First-principles data

Task: estimate the DFT-PBEsol result for In3Al2P3As2 [Cm, No. 8].
Answer: calculated widest band gap in the vicinity of the Fermi level 0.658 eV and calculated occupied-unoccupied gap 0.658 eV

Task: estimate the hybrid DFT (HSE06) result for the point defect N_O (site 3 of 5) in MgZn7O8 [Amm2, No. 38] (doped with 6.25% nitrogen).
Answer: calculated widest band gap in the vicinity of the Fermi level 1.566 eV, calculated occupied-unoccupied gap 0.000 eV, M_tot per cell 1 μ_B and maximum atom-resolved spin moment 0.494 μ_B

Task: estimate the HSE06@PBE result for the point defect C_N in a sheet of boron nitride (BN) (doped with 25% carbon).
Answer: calculated widest band gap in the vicinity of the Fermi level 2.725 eV, calculated occupied-unoccupied gap 1.534 eV, M_tot per cell 1 μ_B and maximum atom-resolved spin moment 0.181 μ_B

Task: estimate the DFT (LDA) result for marcasite-type RuTe2 [Pnnm].
Answer: calculated widest band gap in the vicinity of the Fermi level 0.220 eV and calculated occupied-unoccupied gap 0.220 eV
In experiments on RuTe2 (phase not stated), the band gap is 0.25 eV.

Task: estimate the DFT (r2SCAN) result for CsAg3S2 [C2/m, No. 12].
Answer: calculated widest band gap in the vicinity of the Fermi level 0.785 eV and calculated occupied-unoccupied gap 0.785 eV

Task: estimate the PBE0@PBE result for HfSSe [P-3m1, No. 164].
Answer: calculated widest band gap in the vicinity of the Fermi level 1.812 eV and calculated occupied-unoccupied gap 1.812 eV

Q: What does DFT-PBE give for the point defect Al_Si (site 2 of 2) in coesite (silicon dioxide) (1-in-8 replacement)?
A: The calculated widest band gap in the vicinity of the Fermi level is 5.321 eV and the calculated occupied-unoccupied gap is 0.000 eV.
When SiO2 (P3221) is measured, the optical gap is 8.5 eV (the onset of absorption, not the exciton's peak, at 80 K, by optical absorption, on a single crystal).

Q: What does HSE06+D3(BJ) give for the point defect N_C (site 6 of 6) in TiSiC2 [P3m1, No. 156] (1-in-24 replacement)?
A: The calculated widest band gap in the vicinity of the Fermi level is 1.517 eV, the calculated occupied-unoccupied gap is 0.206 eV and the maximum atom-resolved spin moment is 0.095 μ_B.